hexagonal Gd2O3 | PBE0 | largest atomic spin magnetic moment 6.844 Bohr magnetons
strontium titanium manganese oxide Sr3Ti2MnO9 [P63/mmc] | PBE+U | largest atomic spin magnetic moment 3.020 Bohr magnetons
Ta4Fe3Ni9 [P-6m2] | DFT (PBE) | largest atomic spin magnetic moment 0.590 Bohr magnetons
sodium iron oxide NaFe11O17 [Cm] | r2SCAN meta-GGA | largest atomic spin magnetic moment 4.060 Bohr magnetons
Sc2Cr5C4 [Pbam] | DFT (PBE) | largest atomic spin magnetic moment 0.000 Bohr magnetons
FeCr2O4 [Fd-3m], +2% uniaxial strain along [110] | DFT (PBEsol) | largest atomic spin magnetic moment 3.025 Bohr magnetons | total energy per atom referenced to zero strain 2.473 meV atom⁻¹ | uniaxial stress σ (positive in tension) 3.919 GPa
VCr2GaO6 [C2] | r2SCAN meta-GGA | largest atomic spin magnetic moment 2.890 Bohr magnetons
LaCrO3 [Pnma], spins ferromagnetic | PBE+U | largest atomic spin magnetic moment 2.768 Bohr magnetons; vs expt.: LaCrO3 (perovskite, Pnma): ordered moment = 2.8 μB (for Cr)
lithium cobalt titanium oxide Li2CoTiO4 [P-1] | HSE06 hybrid DFT | largest atomic spin magnetic moment 2.560 Bohr magnetons
hafnium titanium iron hydride HfTiFe2H2 [Amm2], -1.6% biaxial strain in the (001) plane | DFT (PBE) (remark: doubtful) | largest atomic spin magnetic moment 0.266 Bohr magnetons
cesium vanadium molybdenum oxide CsVMo2O8 [P-3m1], at 8 GPa | PBE+U | largest atomic spin magnetic moment 1.667 Bohr magnetons
chromium niobium telluride CrNbTe4 [Cmmm] | DFT (PBEsol) (remark: doubtful) | largest atomic spin magnetic moment 2.430 Bohr magnetons
Y2MoN2O2 [P-6m2], at 2.5 GPa | HSE06 hybrid DFT | largest atomic spin magnetic moment 0.826 Bohr magnetons
copper vanadium cobalt oxide Cu3V2CoO6 [C2] | PBE+U | largest atomic spin magnetic moment 2.700 Bohr magnetons
MgLa2MoO6 [R-3] | DFT (PBE) (remark: doubtful) | largest atomic spin magnetic moment 0.989 Bohr magnetons
Ge2FeVO6 [C2/c] | r2SCAN meta-GGA | largest atomic spin magnetic moment 3.600 Bohr magnetons
barium strontium vanadium oxide BaSr2V6O18 [C222] | PBE+U | largest atomic spin magnetic moment 0.000 Bohr magnetons
KCrSe2 [R-3m], +1.5% biaxial strain in the (0001) plane | DFT (PBEsol) | largest atomic spin magnetic moment 2.883 Bohr magnetons
Fe3Co2Ni intermetallic [P4/mmm], +1% uniaxial strain along [001] | DFT (PBE) | largest atomic spin magnetic moment 2.710 Bohr magnetons
VWN2Se2 [P4/mmm] | r2SCAN+rVV10 | largest atomic spin magnetic moment 1.474 Bohr magnetons
alpha-FeSO4, +2.4% uniaxial strain along [100] | HSE03 | largest atomic spin magnetic moment 3.722 Bohr magnetons; vs expt.: unstrained FeSO4 (orthorhombic, Cmcm): ordered moment = 4.1 μB (for Fe, 4.2 K)
cesium potassium nickel fluoride Cs2KNiF6 [Fm-3m] | r2SCAN meta-GGA | largest atomic spin magnetic moment 2.210 Bohr magnetons
CoWO3F [P21/c] | PBE+U | largest atomic spin magnetic moment 2.720 Bohr magnetons
magnesium nickel oxide MgNi4O8 [R-3m] | DFT (PBEsol) | largest atomic spin magnetic moment 1.506 Bohr magnetons
titanium vanadium oxide Ti3VO8 [C2/m], +1.8% shear strain between [010] and [100] | DFT (PBE) | largest atomic spin magnetic moment 0.872 Bohr magnetons | total energy per atom referenced to zero strain 1.106 meV atom⁻¹ | shear stress 1.947 GPa
Ca5Ni2Cd [I4/mcm] | DFT (PBE) | largest atomic spin magnetic moment 0.000 Bohr magnetons
copper chromium oxide CuCrO2 [C2/m] | AM05 | largest atomic spin magnetic moment 2.658 Bohr magnetons; vs expt.: CuCrO2 (R-3m): ordered moment = 2.8 μB (single crystal, for Cr, 5 K, neutron diffraction)
chromium oxide Cr2O3 [R-3c], -3% biaxial strain in the (0001) plane | PBEsol+U | largest atomic spin magnetic moment 2.604 Bohr magnetons; vs expt.: unstrained Cr2O3 (R-3c): ordered moment = 2.8 μB (for Cr, 4.2 K)
NiFe2 intermetallic [Fm-3m] | HSE06 hybrid DFT | largest atomic spin magnetic moment 3.316 Bohr magnetons
magnesium chromium bismuth oxide Mg2CrBiO6 [Cmcm] | PBE+U | largest atomic spin magnetic moment 1.020 Bohr magnetons
barium manganese antimonide BaMnSb2 [I4/mmm], -1.5% uniaxial strain along [110] | DFT (PBE) | largest atomic spin magnetic moment 3.755 Bohr magnetons | total energy per atom referenced to zero strain 1.495 meV atom⁻¹ | uniaxial stress σ (positive in tension) -0.983 GPa; vs expt.: BaMnSb2 (I4/mmm): ordered moment = 3.95 μB (for Mn, at 4 K, by neutron diffraction, on a single crystal)
FeSn3O2F10 [C2/m] | PBE+U | largest atomic spin magnetic moment 4.390 Bohr magnetons